When InVP2Cl2 (space group #6) (+0.5% biaxial strain in the (100) plane) is calculated with rev-vdW-DF2, the net spin moment is 0.33 Bohr magnetons per atom. We ran PBEsol on TiVO4 (space group #109) (+2.25% biaxial strain in the (001) plane) and found that its cell parameter a is 6.589 Å, its c lattice constant is 5.712 Å, its ρ_calc is 4.362 g/cm^3, its mean distance to the closest neighbouring atom is 1.860 Å, its minimum first-shell distance around O is 1.847 Å and its maximum first-shell bond length around oxygen is 2.047 Å. When SnZnSeTe (space group #156) is calculated with PBE, the ρ_calc is 4.779 g/cm^3, the mean distance to the closest neighbouring atom is 2.669 Å, the cell parameter a is 4.319 Å, the c lattice constant is 8.404 Å and the mean distance between the tin site and the 4 closest atoms is 3.034 Å. When YAlN2 (space group #115) is calculated with PBEsol, the E_f is -1.32 eV/atom. When ZrTiO4 (space group Cmmm) (+0.8% biaxial strain in the (100) plane) is calculated with rigid-ion Morse (force field), the E_strain is 2.169 meV/atom and the direction-averaged in-plane stress σ_ip (positive for tension) is 3.694 GPa. When Ca3Mn2O7 (space group Cmcm) is calculated with r2SCAN, the theoretical band gap is 0.38 eV. As measured, Ca3Mn2O7 (Cmc21) has a band gap of 1.29 eV (polycrystal, 295 K, diffuse reflectance). We ran revPBE on TiW (space group #221) (-1% biaxial strain in the (001) plane) and found that its density of states within about 0.2 eV of the Fermi energy is 1.605 states/eV per atom and its average electron speed at the Fermi level is 4.575 10⁵ m/s. We ran PET-OMat-S (machine-learned potential) on Mg5ZnO6 (space group Cmmm) and found that its atomic volume is 9.7 Å³ per atom. When CuPt-ordered Ga2PAs (space group R3m) (+2% biaxial strain in the (0001) plane) is calculated with PBEsol, the frequency of the lowest Γ-point optical mode (negative values denote imaginary frequencies) is 67.73 cm^-1. When Zr3HfO8 (space group #123) (at 1.5 GPa) is calculated with r2SCAN, the directionally averaged hole effective mass (harmonic mean) is 0.718 m_0. When a two-dimensional crystal of Ti2SSe3 is calculated with PBE+D3(BJ), the mean distance to the closest neighbouring atom is 2.475 Å, the out-of-plane distance between the outermost atoms is 8.966 Å, the cell parameter a is 3.448 Å, the lattice constant b is 5.972 Å and the mean distance between the titanium site and the 6 closest atoms is 2.513 Å. When CdZn3O4 (space group #156) (+4.5% uniaxial strain along [0001], other dimensions held) is calculated with PBEsol, the E_strain is 17.02 meV/atom and the tension-positive uniaxial stress is 9.412 GPa. When Ta2O5 (space group #65) (+3% biaxial strain in the (001) plane) is calculated with PBE, the atomic volume is 15.0 Å³ per atom. As measured, unstrained Ta2O5 (Pmmm) has a volume of 12.73 Å³/atom (diffraction). When ReSSe (space group #187) (on the lattice of WSSe) is calculated with PBE+D3(BJ), the net spin moment is 0.07 Bohr magnetons per atom. When Cs2AgTaS4 (space group #70) (+3% uniaxial strain along [001], other dimensions held) is calculated with MACE-MPA-0 (machine-learned potential), the E_strain is 2.269 meV/atom and the tension-positive uniaxial stress is 0.682 GPa. We ran PBE on SbFeCTe (space group #31) and found that its net spin moment is 0.00 Bohr magnetons per atom. We ran LDA on half-Heusler ScNiBi (space group F-43m) and found that its frequency of the lowest Γ-point optical mode (negative values denote imaginary frequencies) is 192.0 cm^-1. We ran LDA on Na4Br3Cl (space group #221) (at 1.5 GPa) and found that its directionally averaged hole effective mass (harmonic mean) is 0.921 m_0. We ran PET-OMat-S (machine-learned potential) on bcc Na (at 2 GPa) and found that its atomic volume is 30.8 Å³ per atom. In the lab, Na (Im-3m) at ambient pressure shows a volume of 39.49 Å³/atom (293 K, diffraction). When TiHfSi4 (space group F222) is calculated with PET-MAD-S 1.6 (machine-learned potential), the compression modulus is 133 GPa. We ran PBE on a two-dimensional crystal of WSeTe and found that its theoretical smallest direct gap is 1.433 eV. When Pb2HfTiO6 (space group #99) is calculated with PBE, the theoretical smallest direct gap is 2.852 eV. When 2H-SiGe (-4.5% uniaxial strain along [11-20]) is calculated with vdW-DF-C09 (remark: without LO-TO splitting), the highest phonon wavenumber at q = 0 (without LO–TO splitting) is 417 cm^-1. Experimentally, Si0.5Ge0.5 (diamond-type random alloy, Fd-3m) has a highest zone-centre phonon of 490 cm⁻¹ (film, 300 K, Raman scattering). We ran PBE on WTi3O8 (space group #12) (+0.75% biaxial strain in the (010) plane) and found that its maximum first-shell bond length around titanium is 2.044 Å and its strain along the (010) plane normal is -0.516 %.